Calculated properties

formula  symmetry  system  experiment  functional  remark  result
Cu7Al  Fm-3m  -  -  r2SCAN, for the best-conducting or the mean polarisation  -  lowest plasmon resonance energy (max-conductivity or avg. polarization) 11.21 eV
La4Pt3Te  Cmcm  -  -  r2SCAN+rVV10, with independent particles  -  film extinction coefficient at 365 nm 2.16; film n at 365 nm 2.74
holmium scandium oxide HoScO3  No. 62  -  -  r2SCAN  -  bulk modulus 182 GPa
ordered Cd0.6Zn0.4Te0.2Se0.8  No. 44  -  -  r2SCAN+rVV10  -  magnetic moment 0.0 Bohr magnetons per atom
strontium niobium oxide SrNb6O16  No. 8  -  -  HSE06  -  theoretical Eg^dir 4.48 eV; mass per unit volume 5.03 g/cm3; decomposition energy (negative if stable) 15 meV atom⁻¹
WTeSe  No. 164  -  -  r2SCAN+D4  -  r2SCAN-BTE κl ∥ a at 300 K 32.97 W/(m·K); κph(300 K) parallel to b from the Peierls–Boltzmann equation at the r²SCAN level 32.97 W/(m·K); lattice thermal conductivity along [001] at 300 K obtained by solving the BTE with r2SCAN force constants 1.80 W/(m·K); 4-phonon to total scattering rate ratio for heat-carrying modes (phonon BTE, r2SCAN, 300 K) 3.0 %; phonon mean free path at 50% cumulative lattice thermal conductivity at 300 K (BTE, r2SCAN) 129.9 nm; κL (avg., isotopically pure, 300 K, r2SCAN-BTE) 23.57 W/(m·K)
Ge2AsTe6  No. 15  (20-1) surface plane  -  r2SCAN+rVV10  -  WF 5.0 eV
gadolinium magnesium oxide Gd3MgO  No. 221  -  -  r2SCAN  -  percentage of the positive CTE contribution offset by negative-Grüneisen modes at 300 K (r2SCAN) 2 %; αV/3 at 300 K (r2SCAN, full QHA) 13.9 ×10⁻⁶ K⁻¹
NaAlF4  Cmcm  -  -  r2SCAN+rVV10  -  formation energy per atom -3.7 eV per atom
calcium rhodium germanide CaRhGe  No. 129  -  -  r2SCAN  -  formation energy per atom -0.8 eV per atom
CuIn2PSe2  No. 119  -  -  r2SCAN  -  magnetic moment 0.0 Bohr magnetons per atom
strontium niobium oxide Sr3Nb4O12  No. 204  -  -  r2SCAN  -  mass per unit volume 5.37 g/cm3; decomposition energy (negative if stable) 2 meV atom⁻¹; cohesion energy 6.56 eV per atom; total DOS at the Fermi energy 0.20 per eV per atom
gamma-CoV2O6  P-1  -  volume = 11.04 Å³/atom (diffraction)  r2SCAN+U  -  volume per atom 11 Å^3/atom
Ag6(TeO6)(O2)  No. 148  -  -  r2SCAN+rVV10  -  mass per unit volume 7.45 g/cm3; decomposition energy (negative if stable) 38 meV atom⁻¹; cohesion energy 3.37 eV per atom
Gd2ZrO5  Cmcm  -  -  Boltzmann equation in r2SCAN  without scattering by spins  κL anisotropy (max/min) at 300 K from the r²SCAN phonon BTE 1.66; lattice thermal conductivity along the least conductive direction at 300 K (r2SCAN) 6.52 W/(m·K); average lattice thermal conductivity at 300 K from the Boltzmann transport equation with r2SCAN 9.05 W/(m·K)
Cu2ZnSiTe2S2  No. 1  -  -  r2SCAN+rVV10  -  bulk modulus 72 GPa
rock-salt MgS  Fm-3m  -  -  r2SCAN  -  r2SCAN-BTE κl ∥ a at 300 K 17.00 W/(m·K); κph(300 K) parallel to b from the Peierls–Boltzmann equation at the r²SCAN level 17.00 W/(m·K); lattice thermal conductivity along [001] at 300 K obtained by solving the BTE with r2SCAN force constants 17.00 W/(m·K); phonon mean free path at 50% cumulative lattice thermal conductivity at 300 K (BTE, r2SCAN) 18.1 nm; κL (avg., isotopically pure, 300 K, r2SCAN-BTE) 17.92 W/(m·K); 4-phonon to total scattering rate ratio for heat-carrying modes (phonon BTE, r2SCAN, 300 K) 20.9 %
Ba3Al3N5  C2/c  (100) surface  -  r2SCAN  -  surface energy σ 0.7 J/m2
spinel Y2MgTe4  -  -  -  r2SCAN  -  r2SCAN-BTE κl ∥ a at 300 K 3.85 W/(m·K); κph(300 K) parallel to b from the Peierls–Boltzmann equation at the r²SCAN level 3.85 W/(m·K); lattice thermal conductivity along [001] at 300 K obtained by solving the BTE with r2SCAN force constants 3.85 W/(m·K); phonon mean free path at 50% cumulative lattice thermal conductivity at 300 K (BTE, r2SCAN) 130.1 nm; κL (avg., isotopically pure, 300 K, r2SCAN-BTE) 3.91 W/(m·K); 4-phonon to total scattering rate ratio for heat-carrying modes (phonon BTE, r2SCAN, 300 K) 11.9 %
Hg8Pb3  P-1  (001) surface  -  r2SCAN  -  surface energy σ 0.3 J/m2
tungsten arsenide WAs2  No. 12  -  -  r2SCAN, for the best-conducting or the mean polarisation  above a zero of ε1 at 1.44 eV that is too damped to count  lowest plasmon resonance energy (max-conductivity or avg. polarization) 22.11 eV
Sc2SbS  R-3m  -  -  r2SCAN+rVV10, with independent particles  -  film extinction coefficient at 248 nm 1.69; film n at 248 nm 2.24
Bi6TiO8(PO4)2  C2  -  -  HSE06  -  theoretical Eg^dir 4.18 eV; theoretical electronic band gap Eg with SOC included 3.88 eV; mass per unit volume 7.66 g/cm3; decomposition energy (negative if stable) -12 meV atom⁻¹
strontium bismuth oxide SrBiO3  No. 14  -  -  r2SCAN, harmonic  -  highest frequency in the r²SCAN phonon dispersion 565 cm-1; minimum r2SCAN phonon frequency at cell-doubling zone-boundary points (negative if imaginary) 32 cm-1; upper bound over lower bound of the lowest forbidden phonon frequency range (DFT-r2SCAN, 1 if there is none) 1.03; volumetric heat capacity at 298 K in the harmonic approximation (r2SCAN) 2.322 MJ/(m³·K)
β-Sn  I41/amd  -  -  r2SCAN  -  second-highest principal plasma energy divided by the highest 1; fraction of incident solar radiation absorbed by a flat surface 17 %; T_vis (daylight, 200 nm thick film) 0.00 %; plasmonic FOM (−Re ε/Im ε) at 555 nm 1.76; 555 nm reflectivity 85 %; difference in %R between polarizations (λ = 555 nm) 7 points
Ag2HgGeTeSe3  No. 1  -  -  r2SCANh  -  volume per atom 28 Å^3/atom
BaTb2O4  Pnma  -  -  HSE06  4f levels left out  theoretical band gap 4.7 eV
HfZr2Ni  Cmcm  -  -  r2SCAN  -  mass per unit volume 8.88 g/cm3; decomposition energy (negative if stable) 21 meV atom⁻¹; cohesion energy 5.83 eV per atom; total DOS at the Fermi energy 1.09 per eV per atom
Ba2PrSbO6  No. 148  (11-20) surface plane  -  r2SCAN  -  surface energy σ 1.1 J/m2
RuAsTe  No. 14  -  -  Boltzmann equation in the hybrid HSE06  -  relative coherence contribution to the lattice thermal conductivity at 300 K (BTE, HSE06) 0.36 %; κL,max/κL,min at 300 K (HSE06, BTE) 1.16; phonon thermal conductivity κph in the direction where it is lowest, from the Boltzmann equation with HSE06 at 300 K 24.74 W/(m·K); average phonon linewidth as a percentage of frequency at 300 K from a BTE calculation at the HSE06 level 0.18 %; Tr(κph)/3 at 300 K at the HSE06 level 26.8 W/(m·K)
rubidium zinc arsenide Rb2Zn5As4  No. 63  -  volume = 22.12 Å³/atom (173 K, diffraction)  r2SCAN+rVV10  -  volume per atom 22 Å^3/atom
Al6C3N2  No. 166  -  density = 3.076 g/cm³ (X-ray density, X-ray diffraction)  r2SCAN  -  mass per unit volume 3.04 g/cm3; decomposition energy (negative if stable) 101 meV atom⁻¹; cohesion energy 5.54 eV per atom; total DOS at the Fermi energy 0.05 per eV per atom